W by SCAN -> C44 138.4 GPa, Hill-averaged Poisson ratio 0.301, speed of sound (longitudinal, polycrystalline) 5.276 km s⁻¹, polycrystalline transverse sound velocity 2.813 km s⁻¹, Debye temperature from elastic constants 375.5 K; vs observed: C44 = 160 GPa (bcc), Poisson's ratio = 0.28 (polycrystal, 295 K), longitudinal speed of sound = 5174 m/s, or 5.174 km/s (bcc, 298 K), transverse speed of sound = 2.89 km/s (polycrystal, 295 K), Debye temperature = 405 K (calorimetric, low-temperature limit)
tantalum ruthenium nickel silicide Ta2RuNiSi2 (space group R-3m, No. 166) by PET-OMat-S (machine-learned potential) -> C44 61.93 GPa, Hill-averaged Poisson ratio 0.357, speed of sound (longitudinal, polycrystalline) 4.862 km s⁻¹, polycrystalline transverse sound velocity 2.292 km s⁻¹, Debye temperature from elastic constants 300.8 K